Computed values

## H₂Mg (space group Pn3̄m)
DFT (r2SCAN) results
average volume per atom: 12.4 Å³/atom
expt.: H2Mg (P42/mnm): volume = 10.27 Å³/atom (diffraction)